Simulation summary

CaCo2Ge2 (I4/mmm) by GGA-PBEsol => density 6.432 g/cc, mean nearest-neighbour (NN) spacing 2.459 angstrom, lattice parameter a 3.916 angstrom, lattice constant c 10.21 angstrom, average distance from the Co site to its 4 nearest neighbors 2.305 angstrom; vs expt.: a = 4, c = 10.33 Å
YSc2GaN4 (P4mm) by GGA-PBE => density 5.168 g/cc, mean nearest-neighbour (NN) spacing 2.153 angstrom, lattice parameter a 3.228 angstrom, lattice constant c 9.392 angstrom, average distance from the Ga site to its 5 nearest neighbors 2.234 angstrom
HfSnO4 (P4/mmm) by GGA-PBE => density 8.945 g/cc, mean nearest-neighbour (NN) spacing 2.212 angstrom, lattice parameter a 3.620 angstrom, lattice constant c 5.118 angstrom, average distance from the Sn site to its 8 nearest neighbors 2.223 angstrom
Ga2SbI (P-6m2) by rev-vdW-DF2 => density 4.732 g/cc, mean nearest-neighbour (NN) spacing 2.793 angstrom, lattice parameter a 4.065 angstrom, lattice constant c 19.03 angstrom, average distance from the I site to its 3 nearest neighbors 2.977 angstrom
Na3In3P2 (Pmmm) by GGA-PBEsol => density 3.270 g/cc, mean nearest-neighbour (NN) spacing 2.805 angstrom, lattice parameter a 5.074 angstrom, cell length b 5.396 angstrom, lattice constant c 8.816 angstrom, mean distance between the In site and its first-shell neighbors 2.904 angstrom
SnSi3O8 (P3) by GGA-PBEsol => density 2.600 g/cc, mean nearest-neighbour (NN) spacing 1.643 angstrom, lattice parameter a 5.201 angstrom, lattice constant c 9.026 angstrom, average distance from the Sn site to its 4 nearest neighbors 1.929 angstrom
TaNbP2 (P-6m2) by GGA-PBEsol => density 8.976 g/cc, mean nearest-neighbour (NN) spacing 2.520 angstrom, lattice parameter a 3.287 angstrom, lattice constant c 19.92 angstrom, average distance from the P site to its 6 nearest neighbors 2.521 angstrom
ScBi2FeO6 (C2/m) by GGA-PBEsol => density 8.055 g/cc, mean nearest-neighbour (NN) spacing 2.003 angstrom, lattice parameter a 5.957 angstrom, cell length b 5.502 angstrom, lattice constant c 7.735 angstrom, lattice angle β of the conventional cell 91.14 degrees
TiMoC (P3m1), +2.4% biaxial strain parallel to (10-10) by GGA-PBE (remark: doubtful: the cells may differ in a second way, such as a distortion that only some of them made, so their differences needn't come from the stated change) => density 6.666 g/cc, mean nearest-neighbour (NN) spacing 2.100 angstrom, minimum first-shell distance around C 2.097 angstrom, longest C–neighbour distance in the first coordination sphere 2.145 angstrom, strain perpendicular to the (10-10) plane -2.177 %
Fe5CoTe6 (P-3m1) by GGA-PBE => density 8.288 g/cc, mean nearest-neighbour (NN) spacing 2.603 angstrom, lattice parameter a 4.093 angstrom, average distance from the Te site to its 6 nearest neighbors 2.683 angstrom
half-Heusler ScAuSn, uniaxial strain ε = -1.5% along [001] by GGA-PBE => density 8.714 g/cc, mean nearest-neighbour (NN) spacing 2.816 angstrom, minimum first-shell distance around Sn 2.816 angstrom, longest Sn–neighbour distance in the first coordination sphere 2.816 angstrom, avg. transverse strain εT 0.521 %
Sc6FeTe2 (P-62m) by GGA-PBEsol => density 5.132 g/cc, mean nearest-neighbour (NN) spacing 2.791 angstrom, lattice parameter a 7.620 angstrom, lattice constant c 3.737 angstrom, average distance from the Fe site to its 6 nearest neighbors 2.579 angstrom; vs expt.: a = 7.683 Å (polycrystal, 295 K, powder X-ray diffraction)
In3Ga2AlP6 (C2) by GGA-PBEsol => density 4.251 g/cc, mean nearest-neighbour (NN) spacing 2.417 angstrom, lattice parameter a 12.70 angstrom, cell length b 5.648 angstrom, lattice constant c 8.015 angstrom, lattice angle β of the conventional cell 108.8 degrees
hcp Rh by GGA-PBEsol (remark: doubtful) => density 12.62 g/cc, mean nearest-neighbour (NN) spacing 2.663 angstrom; vs expt.: Rh (Fm-3m): density = 12.42 g/cm³ (293 K, X-ray)
BN (P-6m2) by rev-vdW-DF2 => density 2.331 g/cc, mean nearest-neighbour (NN) spacing 1.449 angstrom, lattice parameter a 2.511 angstrom, lattice constant c 6.477 angstrom, shortest B–X distance (X any atom) 1.449 angstrom; vs expt.: a = 2.504, c = 6.661 Å (α, hexagonal); BN (phase not stated): density = 2.27 g/cm³ (ceramic)
YPtBi (F-43m) by GGA-PBEsol => density 11.12 g/cc, mean nearest-neighbour (NN) spacing 2.881 angstrom, lattice parameter a 6.653 angstrom, average distance from the Pt site to its 8 nearest neighbors 2.881 angstrom; vs expt.: a = 6.64 Å (half-Heusler (MgAgAs type), single crystal, X-ray diffraction)